First-principles data

Compound  Symmetry  Case  Method  Remark  Result  observed
FrRbK2OCl2  I4mm  -  SCAN+rVV10  doubtful  hole effective mass (harmonic mean over directions) 1.620 mₑ  -
In2AlAsSb2  I-4m2  (001)-plane biaxial strain: +3%  DFT (r2SCAN)  -  lattice parameter a 4.576 angstrom; c 18.25 angstrom; crystallographic density Dx 4.999 g/cm³; average distance from each atom to its closest neighbor 2.707 angstrom; shortest As–neighbor distance in the first coordination shell 2.703 angstrom; maximum first-shell bond length around arsenic 2.703 angstrom  -
Na2TiF6  P-62m  -  BLYP  -  formation energy from the elements -3.10 eV atom⁻¹  -
Si4C3Ge  I-42m  +1.6% uniaxial strain along [001]  PBEsol on HSE06 bands+SOC  doubtful  direction-averaged μe at 300 K 3837 cm²/Vs; average electron mobility perpendicular to the stress at 300 K 3012 cm²/Vs; 300 K hole mobility μp, avg. over crystal directions 198.2 cm²/Vs; μp (∥ stress, 300 K) 131.9 cm²/Vs; average μh normal to the stress axis at 300 K 231.4 cm²/Vs  -
NiAlGe  F-43m  -  hybrid DFT (HSE06)  -  V/N 14.5 Å³/atom  -
RbYSnBr6  P312  -  DFT (PBEsol)  -  hole effective mass (harmonic mean over directions) 4.061 mₑ; GH 3.46 GPa; isotropic Young's modulus in the Voigt–Reuss–Hill (VRH) scheme 9.36 GPa; elastic constant C11 22.80 GPa; elastic constant C12 16.08 GPa  -
MoNiSn  P6_3/mmc  -  DFT (PBEsol)  without LO-TO splitting  highest phonon wavenumber at q = 0 (without LO–TO splitting) 240 1/cm  -
CaSnSSe  Pmm2  -  DFT (PBEsol)  -  V/N 24.6 Å³/atom  -
IrCuGa4  P4/mmm  -  BLYP  -  formation energy from the elements -0.24 eV atom⁻¹  -
Nb3B4  Immm  (100)-plane biaxial strain: -2.4%  DFT (r2SCAN)  -  maximum first-shell bond length around niobium 2.497 angstrom; εzz (z normal to the (100) plane) 1.243 %  -
Mg2ZnO3  Immm  strained +3.6% in shear between [010] and [100]  DFT (r2SCAN)  -  average distance from each atom to its closest neighbor 2.096 angstrom; shortest O–neighbor distance in the first coordination shell 2.090 angstrom; maximum first-shell bond length around oxygen 2.141 angstrom  -
LuSc3S4F4  I4mm  (110)-plane biaxial strain: +1.5%  HISS+SOC  -  calculated smallest direct gap 2.103 eV; total energy per atom referenced to zero strain 3.610 meV/atom; average in-plane stress (σxx + σyy)/2 (tensile > 0) 2.607 GPa  -
silver tetracyanoborate  P-43m  uniaxial [111] strain of +1.5%  RS-DDH  -  calculated energy band gap 8.11 eV  -
Zr4V2CN5  P3m1  -  DFT (PBEsol)  -  V/N 10.8 Å³/atom  -
MgScPt  I4mm  constrained to the MgScNi lattice  DFT (LDA)  -  electronic DOS in a window of about ±0.2 eV centered on the Fermi energy 0.625 states/eV per atom; mean magnitude of the group velocity on the Fermi surface 4.398 10⁵ m/s  -
ordered Sn0.25Si0.375Ge0.375  Pm  uniaxial [001] strain of -1%  DFT (r2SCAN)  without LO-TO splitting  highest phonon wavenumber at q = 0 (without LO–TO splitting) 398 1/cm  -
Ga4B2PSb5  P3m1  -  hybrid DFT (HSE06)  -  calculated energy band gap 0.30 eV  -
wolframite indium niobate  -  strained +3% in shear between [100] and [010]  CAM-B3LYP  without LO-TO splitting  highest phonon wavenumber at q = 0 (without LO–TO splitting) 841 1/cm  unstrained InNbO4 (P2/c): highest zone-centre phonon 817 cm⁻¹ (powder, Raman spectroscopy)
Ga2AlPAs2  P3m1  -  TPSSh  -  calculated energy band gap 1.80 eV  -
La6Al2CO  Fm-3m  -  DFT (r2SCAN)  -  crystallographic density Dx 5.641 g/cm³; average distance from each atom to its closest neighbor 2.769 angstrom; lattice parameter a 10.25 angstrom; average bond length from C to its 6 closest atoms 2.552 angstrom; average bond length from O to its 6 closest atoms 2.574 angstrom  -
Ni2CuAl3  P-3m1  -  DFT (PBEsol)  -  bulk modulus 161 GPa  -
AlClIBr  P1  -  AFQMC  -  energy of cohesion 3.235 eV atom⁻¹  -
TiRu2Sb  P4/mmm  -  DFT (PBEsol)  -  lowest q = 0 optical phonon frequency ν_opt (minus sign if imaginary) 115.2 1/cm  -
Sr2Li2CoO2S2  I4/mmm  uniaxial [001] strain of -0.75%  DFT (r2SCAN)  -  V/N 16.1 Å³/atom  -
BiAsTa2O8  P-1  -  rVV10  doubtful: it includes the strain energy of another functional's geometry  formation energy from the elements -2.37 eV atom⁻¹  -
Hf2InN  P6_3/mmc  -  hybrid DFT (HSE06)  -  electronic DOS in a window of about ±0.2 eV centered on the Fermi energy 0.320 states/eV per atom  -
Ca2HfZr3Ir4  C222  -  DFT (r2SCAN)  -  average bond length from Zr to its 4 closest atoms 2.691 angstrom  -
ordered CuCd0.5Zn0.5O2  I-42m  -  hybrid DFT (HSE06)  -  formation energy from the elements -0.75 eV atom⁻¹  -
Pb7STe6  R-3m  -  DFT (LDA)  -  formation energy from the elements -0.40 eV atom⁻¹  -
fluorine  Fmmm  at a pressure of 1 GPa  DFT (LDA)  without LO-TO splitting  highest phonon wavenumber at q = 0 (without LO–TO splitting) 909 1/cm  -
Pb2CdS2Se  P-3m1  at 2 GPa  HSE12s  -  calculated energy band gap 1.04 eV  -
YCo2SiP  I4mm  -  hybrid DFT (HSE06)  -  V/N 14.1 Å³/atom  -